Compound, Space group, Case, lab value, Method, Remark, Result
Ti4Mo, P21/m, "(001) surface, 8.0 Å film", -, r²SCAN, -, density of states within about 0.2 eV of the Fermi energy 1.654 states/eV per atom
Pb₂Pd, I4/mcm, "(100)-oriented surface, d_slab = 13.8 Å", -, rev-vdW-DF2, -, density of states within about 0.2 eV of the Fermi energy 0.536 states/eV per atom
RhLaBN, P4/nmm, "(001)-oriented surface, d_slab = 7.5 Å", -, MS0, -, density of states within about 0.2 eV of the Fermi energy 0.288 states/eV per atom
Co₅Si, P4/mmm, -, -, LDA, -, density of states within about 0.2 eV of the Fermi energy 1.058 states/eV per atom; spin polarization near the Fermi level -57.15 %; maximum spin magnetic moment on a single atom 1.617 μ_B
Zr2VCN2, Imm2, "(010) surface, 6.7 Å film", -, r²SCAN, -, density of states within about 0.2 eV of the Fermi energy 0.221 states/eV per atom; spin polarization near the Fermi level -14.15 %; maximum spin magnetic moment on a single atom 1.507 μ_B
Fe4ZnGa, C2/m, "(100) surface, 10.5 Å film", -, GGA-PBEsol, -, density of states within about 0.2 eV of the Fermi energy 0.767 states/eV per atom; spin polarization near the Fermi level -33.06 %; maximum spin magnetic moment on a single atom 2.599 μ_B
CaYAgAl, F-43m, "(110) surface, 5.1 Å film", -, EV93, -, density of states within about 0.2 eV of the Fermi energy 0.901 states/eV per atom
neptunium monoselenide (NpSe), Fm3̄m, -, ordered moment = 1.3 μB (for Np), r²SCAN, -, density of states within about 0.2 eV of the Fermi energy 2.092 states/eV per atom; mean Fermi velocity ⟨vF⟩ 1.375 10⁵ m/s; spin polarization near the Fermi level 80.47 %; maximum spin magnetic moment on a single atom 3.873 μ_B
AlCu₅Ni₂Pt₂, C2, "(100)-oriented surface, d_slab = 4.2 Å", -, r²SCAN, -, density of states within about 0.2 eV of the Fermi energy 0.570 states/eV per atom
NiPt₃Ta, C2/c, "(001)-oriented surface, d_slab = 6.7 Å", -, HSE12s, -, density of states within about 0.2 eV of the Fermi energy 0.413 states/eV per atom
Rh₃NbTi₂, P4/mmm, "(110)-oriented surface, d_slab = 8.2 Å", -, r2SCAN+SOC, -, density of states within about 0.2 eV of the Fermi energy 0.797 states/eV per atom
BiSnIn₂Au, P3m1, -, -, r²SCAN, -, density of states within about 0.2 eV of the Fermi energy 0.446 states/eV per atom
LaCoZn, P-62m, -, -, GGA-PBEsol, -, density of states within about 0.2 eV of the Fermi energy 0.686 states/eV per atom; GH 29.78 GPa; VRH-averaged elastic modulus E 79.84 GPa; single-crystal elastic constant C11 106.5 GPa; single-crystal elastic constant C12 59.49 GPa; single-crystal elastic constant C13 75.36 GPa
AlWTa₂, P4/mmm, "(110)-oriented surface, d_slab = 9.4 Å", -, HSE, -, density of states within about 0.2 eV of the Fermi energy 0.568 states/eV per atom
SrZn2Ge2, P4/nmm, "(100) surface, 4.3 Å film", -, r2SCAN+SOC, doubtful, density of states within about 0.2 eV of the Fermi energy 0.500 states/eV per atom
Bi₂SbTe, R3̄m, "(112̄0)-oriented surface, d_slab = 11.5 Å", -, GGA-PBEsol, doubtful, density of states within about 0.2 eV of the Fermi energy 0.248 states/eV per atom
Pd₂Ta, Immm, "(100)-oriented surface, d_slab = 4.3 Å", -, rev-vdW-DF2, -, density of states within about 0.2 eV of the Fermi energy 0.968 states/eV per atom
Sn₄Rh, Ccce, "(110)-oriented surface, d_slab = 8.3 Å", -, r²SCAN, -, density of states within about 0.2 eV of the Fermi energy 0.487 states/eV per atom
Al₃AuRh₂Zr₃, P6̄2m, -, -, MS-B86bl, -, density of states within about 0.2 eV of the Fermi energy 0.364 states/eV per atom
YAg2In, -, "(110) film, about 10 Å thick", -, r²SCAN, -, density of states within about 0.2 eV of the Fermi energy 0.554 states/eV per atom
PdPt₄Ru, P4/mmm, "(110)-oriented surface, d_slab = 7.7 Å", -, optB88-vdW, -, density of states within about 0.2 eV of the Fermi energy 1.444 states/eV per atom
Mo₂WNb₃, Cmmm, "(100)-oriented surface, d_slab = 6.8 Å", -, GGA-PBEsol, -, density of states within about 0.2 eV of the Fermi energy 1.147 states/eV per atom
GdRu2B2, Fddd, "(001) surface, 9.7 Å film", -, GGA-PBEsol, -, density of states within about 0.2 eV of the Fermi energy 0.265 states/eV per atom; spin polarization near the Fermi level 2.49 %; maximum spin magnetic moment on a single atom 6.949 μ_B
AlPd₂, I4/mmm, "(110)-oriented surface, d_slab = 14.5 Å", -, r²SCAN, -, density of states within about 0.2 eV of the Fermi energy 0.338 states/eV per atom